Simulation summary

Within r2SCAN meta-GGA, La2Ni4P3 [I-4m2] is found to have a lowest optical phonon frequency at Γ (imaginary shown as negative) of 82.29 cm-1.

La4Ir3Ge [Pmm2] (at 1.5 GPa) was studied in r2SCAN meta-GGA, where its maximum first-shell Ge–neighbour separation r_max equals 2.592 Å and its relative change in volume ΔV/V_0 equals -1.659 %.

cubic BiScBa2O6 [Fm-3m] was studied in HSE06+BSE, where its lowest direct exciton binding energy equals 0.565 eV and its real part of the complex refractive index at 589 nm with excitonic effects equals 2.232.

Within DFT-LDA, rhombohedral PtRbF6 [R-3m] (remark: doubtful: it includes the strain energy of another functional's geometry) is found to have a ΔE_f of -1.95 eV/atom.

Within r2SCAN meta-GGA, OsS2 [Pnnm] is found to have a crystal density of 9.034 g cm⁻³, an average nearest-neighbour interatomic distance of 2.325 Å, a cell parameter a of 4.560 Å, a b-axis lattice constant of 5.659 Å, a c-axis lattice parameter of 3.624 Å and a mean bond length between the Os site and its 6 nearest neighbours of 2.352 Å. Experimentally, OsS2 (cubic, Pa-3) has a density of 9.47 g/cm³.

orthorhombic Ni4PtCoMn6 [Amm2] was studied in PET-OMat-S (machine-learned potential), where its ΔE_f equals -0.11 eV/atom.

Within PET-OMAD-S+D3(BJ) (machine-learned potential), monoclinic SbSeCl [C2] is found to have an energy relative to the P21/m ordering of 81.14 meV atom⁻¹.

rhombohedral Cu6Ni [R-3] was studied in HSE06 hybrid DFT, where its ΔE_f equals 0.03 eV/atom.

trigonal ZnPbSeTe [P3m1] was studied in HSE06@PBE, where its calculated energy band gap equals 1.18 eV.

Within HSE06 hybrid DFT, tetragonal MoSrS4 [I41/amd] (biaxially strained by +4.5% in the (001) plane) is found to have a mean atomic volume of 31.5 Å³ per atom.

monoclinic C2H12F6N6Ti [C2/m] was studied in G0W0+BSE, where its lowest direct exciton binding energy equals 1.472 eV and its real part of the complex refractive index at 589 nm with excitonic effects equals 1.478.

trigonal FeAcO6Br [P312] was studied in SevenNet-0 (machine-learned potential), where its mean atomic volume equals 14.3 Å³ per atom.

Within mTASK, triclinic C5H4N2O3Se2 [P-1] is found to have a CBM effective mass of 3.12 m_e.

SrB6 [Pm-3m] (on the lattice of CaB6) was studied in PET-OMat-S (machine-learned potential), where its incompressibility equals 158 GPa.

monoclinic Cr10W [C2/m] was studied in r2SCAN meta-GGA, where its mean bond length between the Cr site and its 8 nearest neighbours equals 2.479 Å.

Within r2SCAN meta-GGA, orthorhombic SNF3 [Pnma] (at 6 gigapascals) is found to have a CBM effective mass of 0.73 m_e.

Within r2SCAN meta-GGA, tetragonal lithium orthoniobate (Li3NbO4) [I-42m] is found to have a harmonic mean of the directional hole effective masses of 2.203 m_e.

Within r2SCAN meta-GGA, monoclinic indium disilicate (In2Si2O7) [P21/c] is found to have a crystal density of 5.039 g cm⁻³, an average nearest-neighbour interatomic distance of 1.714 Å, a cell parameter a of 4.708 Å, a b-axis lattice constant of 10.36 Å, a c-axis lattice parameter of 5.416 Å and a cell angle beta (conventional cell) of 97.00 °. In experiments on In2Si2O7 (C2/m), the density is 5.112 g/cm³.

tetragonal PtTbAs [P42/mmc] was studied in GGA-PBEsol, where its calculated energy band gap equals 0.00 eV.

rhombohedral BiCaO3 [R-3] was studied in HSE06 hybrid DFT, where its calculated smallest valence-to-conduction band gap at the same k-point equals 2.144 eV and its median of the optical transition energies equals 6.326 eV.

Within SCAN, orthorhombic TiGeO4 [Cmmm] is found to have a mean atomic volume of 9.9 Å³ per atom.

Within BEEF-vdW, Li7Ag2 [P-31m] is found to have a ΔE_f of -0.10 eV/atom.

Within SevenNet-0 (machine-learned potential), orthorhombic Mn2MgSeTe2 [Immm] (remark: not the ground state) is found to have a mean atomic volume of 23.7 Å³ per atom.

monoclinic antimony pentachloride (SbCl5) [P21/c] was studied in vdW-DF3-opt2, where its harmonic mean of the directional hole effective masses equals 2.276 m_e.

Within r²SCAN+rVV10, orthorhombic FeSr2O3H [Immm] is found to have a N(E) within ~0.2 eV of E_F of 0.186 states/eV per atom, a spin polarisation of the electronic states near the Fermi level of 23.00 % and a largest local magnetic moment (spin contribution) of 3.488 μ_B.

Within rVV10, C6H14O5 [C2] (at 6 GPa) is found to have a mean atomic volume of 6.4 Å³ per atom. Measurements on C6H14O5 (C2) at ambient pressure find a volume of 7.92 Å³/atom (296 K, diffraction).

cubic SnTa [F-43m] was studied in GGA-PBEsol, where its mean atomic volume equals 30.3 Å³ per atom.

Within GGA-PBEsol, tetragonal ordered Ga0.5Al0.5Se [I4/mcm] (remark: without LO-TO splitting) is found to have a highest optical phonon frequency at Γ of 403 cm-1.

ScIn2BN4 [R3m] was studied in HSE06 hybrid DFT, where its calculated smallest valence-to-conduction band gap at the same k-point equals 1.549 eV and its harmonic mean of the directional hole effective masses equals 0.536 m_e.

Within r2SCAN meta-GGA, tetragonal AlCo2Ti [P4/mmm] (at the lattice parameters of TiRu2Al) is found to have a N(E) within ~0.2 eV of E_F of 0.413 states/eV per atom, an average Fermi velocity of 4.288 10⁵ m/s, a spin polarisation of the electronic states near the Fermi level of 46.20 % and a largest local magnetic moment (spin contribution) of 1.104 μ_B. Experimentally, unstrained AlCo2Ti (Fm-3m) has an ordered moment of 0.35 μB (for Co).

Within DFT-LDA, trigonal MnNa2F6 [P-31m] (spin polarisation off) (remark: doubtful: it includes the strain energy of another functional's geometry) is found to have a ΔE vs. FM start of 1945 meV per Mn atom.

Within GGA-PBEsol, BeCd2HgS4 [I-42m] is found to have a mean atomic volume of 21.7 Å³ per atom.